Calculated properties

- IrCuZn4Si2 (space group P-6m2): DFT-PBEsol compression modulus 138 GPa
- SrNb2Si2C (space group P4/mmm): DFT-r2SCAN density 5.239 g/cm^3, average nearest-neighbour interatomic distance 2.383 Å, a 4.300 Å, c-axis lattice parameter 5.857 Å, mean Nb-site bond distance (CN = 2) 2.150 Å
- MgCN2 (space group R-3m), ε_[11-20] = -1%, uniaxial: DFT-r2SCAN c-axis lattice parameter 14.14 Å, density 2.487 g/cm^3, average nearest-neighbour interatomic distance 1.465 Å, shortest N nearest-neighbour distance 1.225 Å, longest N–neighbour distance in the first coordination sphere 1.225 Å, mean lateral strain ε_lat 0.195 %; vs experimental value: unstrained MgCN2 (R-3m): a = 3.273, c = 14.128 Å (powder X-ray diffraction)
- Na3CdH5 (space group I4/mcm): DFT-PBEsol second-order elastic constant C13 17.15 GPa, second-order elastic constant C33 43.23 GPa, second-order elastic constant C44 19.11 GPa, Hill-averaged Poisson ratio 0.239, polycrystalline longitudinal sound velocity 4.074 km/s, transverse elastic wave velocity in the polycrystal 2.384 km/s
- InGa3P2As2 (space group Amm2): DFT-r2SCAN formation energy per atom -0.43 eV per atom
- Cd3HgZn3S7 (space group R3m): DFT-PBEsol cell volume per atom 22.3 A^3/atom
- K2AgYI6 (space group R3): WC conduction-band effective mass 0.62 m0
- InBN2 (space group P-4m2): DFT-HSE06 calculated band-gap energy 1.99 eV
- LaScNi2Sn2 (space group P-3m1), +2.25% [11-20]/[0001] shear strain: DFT-PBEsol min. optical phonon freq. at Γ (imag. as negative) 89.10 cm-1
- MgHg2ZnSe4 (space group P-42m): DFT-r2SCAN formation energy per atom -0.69 eV per atom
- Hg4SiGe3 (space group R3m), on the lattice of Sn4SiGe3: DFT-HSE06 density of states within about 0.2 eV of the Fermi energy 0.287 states/eV per atom
- Sr2CuInO3S (space group P4/nmm), (001) plane strained biaxially by +1.6%, remaining dimensions unchanged: DFT-HSE06 calculated minimum direct energy gap 1.773 eV, strain energy per atom 6.081 meV per atom, average in-plane stress (tensile positive) 3.591 GPa; vs experimental value: unstrained Sr2CuInO3S (P4/nmm): band gap 2.29 eV (powder, diffuse reflectance)
- GaAl2P3 (space group Imm2), ε_[100] = +2%, uniaxial: PET-OMat-S+D3(BJ) (machine-learned potential) cell volume per atom 20.4 A^3/atom
- SrHgF4 (space group P4/mmm): DFT-PBEsol 50th-percentile optical transition energy 10.70 eV
- infinite-layer SrCuO2 (space group P4/mmm): DFT-HSE06 (remark: without LO-TO splitting) top zone-centre optical mode 511 cm-1; vs experimental value: SrCuO2 (Cmcm): highest zone-centre phonon 580 cm⁻¹ (single crystal, polarized far-infrared reflectivity fit)
- CrSi2 (space group Fddd), +2% equibiaxial strain in (001): revM06 calculated band-gap energy 2.11 eV; vs experimental value: unstrained CrSi2 (C40, P6222): band gap 0.35 eV (single crystal)